{"formula": "Al2As3Ga3Sb2", "sg": "Cm", "xc": "r²SCAN", "cell length a [Å]": 13.73, "b-axis lattice constant [Å]": 4.146, "unit-cell edge length c [Å]": 10.15}
{"formula": "Mn2SnS6", "sg": "C2/m", "xc": "HSE06", "calculated widest gap in the density of states around EF [eV]": 0.659, "calculated gap between the highest occupied and lowest unoccupied levels [eV]": 0.659, "largest single-site spin moment (m_max) [μ_B]": 3.458}
{"formula": "Bi4GeSnTe8", "case": "freestanding sheet", "xc": "r²SCAN", "electron affinity (EA) [eV]": 4.23}
{"formula": "La3Ni7Cu2 intermetallic", "sg": "C2/m", "case": "Ni-site Ag (6-fold site), 1 of 21 replaced", "xc": "r2SCAN+rVV10", "electronic DOS in a window of about ±0.4 eV centered on the Fermi energy [states/eV per atom]": 0.638}
{"formula": "LaAu3", "sg": "P63/mmc", "xc": "HSE06", "average volume per atom [Å^3/atom]": 22.7}
{"formula": "(010)-oriented Pb5S3Te2 surface", "sg": "R-3m", "case": "thickness t = 4.3 Å", "xc": "PBEsol", "electron affinity (EA) [eV]": 3.30}
{"formula": "Ti3Mo2Co intermetallic", "sg": "P4/mmm", "case": "(101)-oriented surface, thickness t = 11.6 Å", "xc": "optB88-vdW", "calculated electronic band gap [eV]": 0.00}
{"formula": "La2Pt5Zn5", "sg": "Pmmm", "case": "neutral Zn vacancy (next to 4 Pt and 4 Zn), 24-atom cell, from the pure elements", "xc": "HSE06", "remark": "doubtful: it includes the strain energy of another functional's geometry", "defect formation energy [eV]": 1.47}
{"formula": "FeCoPtNi", "sg": "R3m", "case": "(11-20) surface, 3.9 Å film", "xc": "PBEsol", "work function φ [eV]": 4.83}
{"formula": "PtAg2 intermetallic", "sg": "P2/m", "case": "(100)-oriented surface, thickness t = 20.8 Å", "xc": "r2SCAN+SOC", "electronic DOS in a window of about ±0.2 eV centered on the Fermi energy [states/eV per atom]": 0.410}
{"formula": "rhombohedral La2MnNiO6", "sg": "R-3", "case": "Co substituting for Ni, 1 in 4", "xc": "r2SCAN-L", "remark": "doubtful: the run may have ended in a false, metastable or unconverged electronic or spin state", "calculated widest gap in the density of states around EF [eV]": 0.536, "calculated gap between the highest occupied and lowest unoccupied levels [eV]": 0.000, "expt.": "undoped La2MnNiO6 (P21/c): band gap 1.4 eV"}
{"formula": "Al7As4Sb3", "sg": "Cm", "case": "neutral As-on-Sb antisite (site 3 of 3), 28-atom cell, from the pure elements", "xc": "LDA", "remark": "doubtful: it includes the strain energy of another functional's geometry", "defect formation energy [eV]": -0.46}
{"formula": "1:2 ordered perovskite Ba3CaO9Ta2", "case": "Ta-site Nb, 1 of 6 replaced", "xc": "r2SCAN+rVV10", "substitution energy [eV]": 0.71}
{"formula": "AlB2-type YB2", "sg": "P6/mmm", "case": "Ti substituting for Y, 1 in 8", "xc": "LDA (VWN)", "electronic DOS in a window of about ±0.4 eV centered on the Fermi energy [states/eV per atom]": 0.344}
{"formula": "MgZnSiO4", "sg": "C2/m", "case": "neutral Mg vacancy (site 1 of 2), 28-atom cell, from the pure elements", "xc": "PET-OMat-S (machine-learned potential)", "defect formation energy [eV]": 8.06}
{"formula": "BK2LiO3", "sg": "P1", "case": "O-site P (site 3 of 3), 1 of 18 replaced", "xc": "B1WC", "calculated widest gap in the density of states around EF [eV]": 2.135, "calculated gap between the highest occupied and lowest unoccupied levels [eV]": 2.125, "net spin magnetisation per cell [μ_B]": 1, "largest single-site spin moment (m_max) [μ_B]": 0.334}